[r²SCAN] Ca₃IrO₆ (space group P2₁/c, No. 14): E_form = -2.36 eV per atom
[r²SCAN] Ca₂VO₃(AsO₄) (space group Cm, No. 8): E_form = -2.65 eV per atom
[r²SCAN] NdAlH6 (space group R-3m): E_form = -0.38 eV per atom
[r²SCAN] Pt₂AuGa (space group P4/mmm, No. 123): E_form = -0.35 eV per atom
[r²SCAN] delta′-dititanium nitride: E_form = -1.44 eV per atom [experimental value: Ti2N (P42/mnm): formation enthalpy -397.4 kJ/mol (handbook value quoted as experimental)]
[r²SCAN] Sr3(AsO4)2 (space group R-3m): E_form = -2.52 eV per atom [experimental value: formation enthalpy -800.7 kcal/mol (single crystal, 298 K)]
[r²SCAN] K₂Mg(H₂P₂O₇)₂·2H₂O (space group P1̄, No. 2): E_form = -1.98 eV per atom
[r²SCAN] Li₉NS₃ (space group Pm3̄m, No. 221): E_form = -1.18 eV per atom
[r²SCAN+rVV10] MgInGaSe₄ (space group I4̄, No. 82): E_form = -0.92 eV per atom
[r²SCAN] BeSnP₂ (space group I4̄2d, No. 122): E_form = -0.30 eV per atom
[r²SCAN] La₃GaOS₅ (space group Pnma, No. 62): E_form = -2.36 eV per atom
[r²SCAN+rVV10] Sr4SbAsO (space group I4mm): E_form = -1.86 eV per atom